Simulation summary

When barium nonahydridorhenate [P63/mmc] is calculated with r2SCAN, of the electrons alone, at long wavelengths, the refr. index is 1.888 and the optical anisotropy Δn is 0.065.
When CaPbTi2O6 [Amm2] is calculated with DFT-r2SCAN, the volume is 13 Å³ per atom.
When K2HgSiSe4 [I-42m] is calculated with r2SCAN+rVV10, the α_V K_T (r2SCAN, 300 K) is 1.96 MPa/K and the adiabatic compression heating coefficient at 300 K calculated with r²SCAN including dispersion is 15.2 K/GPa.
When YZrCu4Si4 [P4/mmm] is calculated with isotropic Eliashberg theory in PBEsol, the isotropic Eliashberg T_c is 0.0 K.
When AuSn2Sb7 [R3m] is calculated with DFT-PBEsol, the formation energy is 0.0 eV per atom.
When BaSrBiSb2 [Imm2] is calculated with r2SCAN+rVV10, the formation energy is -1.0 eV per atom.
When Nb2O4(TeO3) [P212121] is calculated with r2SCAN+D4, the low-frequency dielectric constant is 25.
When Li2GeTe2 [P-3m1] is calculated with r2SCAN, of the electrons alone, at long wavelengths, the optical anisotropy Δn is 0.629 and the refr. index is 3.330.
When Pt3CuAl8 [R-3m] (wavelength: 532, thickness: 10) is calculated with r2SCAN, for the best-conducting or the mean polarisation (remark: above a zero of ε1 at 2.97 eV that is too damped to count), the energy of the lowest-lying plasmon mode for the most conducting or the mean polarization is 17.89 eV.
When boron oxide [Imm2] is calculated with DFT-r2SCAN, the volume is 7 Å³ per atom. When B2O3 (P3121) is measured, the volume is 9.05 Å³/atom (diffraction).
When ordered PbBr0.5Cl1.5 [P21/m] is calculated with r2SCAN, of the electrons alone, the optical anisotropy Δn is 0.066 and the refr. index is 2.248.
When Ba2GeSe4 [P21/m] is calculated with r2SCAN+rVV10, the crystal density is 5.13 g cm⁻³, the decomposition energy ΔE_d (compound minus competing phases) is -47 meV/atom and the energy of cohesion is 4.36 eV per atom.
When AuCu3-type ThSn3 [Pm-3m] is calculated with DFT-r2SCAN, the r2SCAN resistivity of a square wire of width 8 nm at 300 K is 28.8 μΩ cm.
We ran rev-vdW-DF2 on TiHO [Pmmn] and found that its magnetization M is 0.0 μB/atom.
We ran r2SCAN+rVV10 on Y4Ga2Te3 [P-3m1] and found that its volume is 26 Å³ per atom.
We ran Boltzmann equation in r2SCAN, with Zn's mass set to 24.3 on ordered Cd0.5Zn0.5CO3 [P-1] (temperature: 300, mass of: Zn, mass: 24.3) and found that its orientation-averaged phonon thermal conductivity at 300 K from the Boltzmann transport equation using r²SCAN and a modified mass for one element is 2.27 W/m-K, its phonon thermal conductivity κ_ph in the highest-κ direction at 300 K, from the Boltzmann equation with r2SCAN and a modified mass for one element is 2.47 W/m-K, its lowest directional κ_L at 300 K (r2SCAN, phonon BTE, mass of one element altered) is 2.07 W/m-K, its lattice thermal conductivity anisotropy κ_max/κ_min at 300 K with one element's mass changed (BTE, r2SCAN) is 1.19, its direction-averaged κ_L at 300 K without isotope scattering (r2SCAN phonon BTE, modified atomic mass for one element) is 2.28 W/m-K and its mean fractional linewidth ⟨Γ/ω⟩ at T = 300 K from the phonon BTE (r2SCAN, one element assigned a different mass) is 3.3 %.
When Li4ScAl [P4/nmm] is calculated with DFT-r2SCAN, the crystal density is 1.54 g cm⁻³, the energy of cohesion is 2.39 eV per atom and the DOS at E_F is 0.301 per eV per atom.
We ran optB86b-vdW on 4H-PbI2 [P63mc] and found that its volume is 42 Å³ per atom. In the lab, it shows a volume of 41.84 Å³/atom (diffraction).
When CaGaAl [Pnma] (wavelength: 260, thickness: 10) is calculated with DFT-r2SCAN, the b* component in CIE L*a*b* color space is -4, the CIE 1976 a,b chroma is 4, the solar-weighted absorptance of a planar surface is 43 %, the T_vis (daylight, 10 nm thick film) is 14 %, the photon-energy span of the hyperbolic band is 0.00 eV and the reflectivity difference ΔR between polarisations at λ = 260 nm is 5 points.
When Y2ScIrCl3 [P21/m] is calculated with DFT-PBEsol, the volume is 24 Å³ per atom.
When Ta2HSe4 [R3m] is calculated with DFT-PBE, the volume is 22 Å³ per atom.
When NaRhO2 [R-3m] (temperature: 300) is calculated with Boltzmann equation in PET-MAD, on a structure that the potential relaxed and DFT didn't, the coherence fraction κ_C/κ_L at 300 K (MLIP, BTE) is 1 %, the MLIP-BTE ratio of four-phonon to total scattering for heat-conducting modes at T = 300 K is 10 % and the cutoff MFP giving half of the total lattice thermal conductivity at 300 K by the BTE with a machine-learned force field is 67.3 nm.
We ran r2SCAN+rVV10 on Cs2LiRhF6 [P-3m1] and found that its crystal density is 4.90 g cm⁻³, its decomposition energy ΔE_d (compound minus competing phases) is -14 meV/atom and its energy of cohesion is 4.13 eV per atom.
When ordered K0.5Na0.5IO3 [Pc] is calculated with DFT-r2SCAN, the magnetization M is 0.0 μB/atom.